First-principles data

Calculations on PbYTaO6 (#13) with r²SCAN yield a volume of 13 Å3/atom.

Calculations on infinite-layer SrCuO2 (#123) with r²SCAN yield a volume of 13 Å3/atom.

Calculations on magnetoplumbite-type strontium hexagallate with r²SCAN yield a volume of 10 Å3/atom.

Calculations on BiInHf2O8 (#3) with r²SCAN yield a volume of 13 Å3/atom.

Calculations on LiBaN (P63/mmc) with r²SCAN yield a volume of 17 Å3/atom.

With GGA-PBEsol, we obtain for Hf2OsZn (Fm-3m) a volume of 17 Å3/atom.

Calculations on Ti2Ni8IrPtAl4 (P4/mmm) with GGA-PBEsol yield a volume of 12 Å3/atom.

Calculations on Ta2Cr3Ge (#166) with r²SCAN yield a volume of 14 Å3/atom.

With r²SCAN, we obtain for ScZrOs2 (#123) a volume of 17 Å3/atom.

With GGA-PBEsol, we obtain for LaY2BiTa2O12 (#13) a volume of 13 Å3/atom.

Calculations on ZrReSi (#129) with r²SCAN yield a volume of 17 Å3/atom.

Calculations on WRe3CoIr3 (P-6m2) with r²SCAN yield a volume of 14 Å3/atom.

With r²SCAN, we obtain for TlY2BiTa2O12 (P2/c) a volume of 13 Å3/atom.

With r²SCAN, we obtain for YNi2Si2 (#139) a volume of 15 Å3/atom.

With r2SCAN+rVV10, we obtain for CuSn2As3 (Cc) a volume of 25 Å3/atom.

Calculations on SiO2 (silica) (#166) with r²SCAN yield a volume of 15 Å3/atom. As measured, SiO2 (P3121) has a volume of 12.58 Å³/atom (diffraction).

With r2SCANh, we obtain for CsK3Ge9 (#107) a volume of 32 Å3/atom.

Calculations on ZrWRe (Imma) with r²SCAN yield a volume of 18 Å3/atom.

With r²SCAN, we obtain for Hf6PtAlSb (#174) a volume of 21 Å3/atom.

With r²SCAN, we obtain for V2SiO4 (#227) a volume of 10 Å3/atom.

Calculations on Ba4PbTi3O12 (Imm2) with r²SCAN yield a volume of 14 Å3/atom.

Calculations on alpha-alumina (#167) with r²SCAN yield a volume of 8 Å3/atom. In the lab, it shows a volume of 8.50 Å³/atom (diffraction).

With r²SCAN, we obtain for L12 FeNi3 a volume of 11 Å3/atom. Experimentally, FeNi3 (Pm-3m) has a volume of 11.14 Å³/atom (diffraction).

With r²SCAN, we obtain for ZrTa2C2 (#166) a volume of 14 Å3/atom.

Calculations on Hf3InB4 (#187) with r²SCAN yield a volume of 13 Å3/atom.

With GGA-PBEsol, we obtain for Sc2InSbTe2 (#115) a volume of 24 Å3/atom.

With r²SCAN, we obtain for MnP-type nickel monosilicide (#62) a volume of 12 Å3/atom. As measured, it has a volume of 12.15 Å³/atom (diffraction).

Calculations on Mn3Fe2CoNi3 (#65) with r²SCAN yield a volume of 12 Å3/atom.

Calculations on Li4TeO5 (#2) with r²SCAN yield a volume of 9 Å3/atom. When it is measured, the volume is 9.12 Å³/atom (diffraction).

Calculations on Th3GeO4 (P4/mmm) with r²SCAN yield a volume of 18 Å3/atom.

Calculations on Mn2Fe3Be (P63/mmc) with r²SCAN yield a volume of 12 Å3/atom.

With r²SCAN, we obtain for ZnGa2SnP4 (#111) a volume of 21 Å3/atom.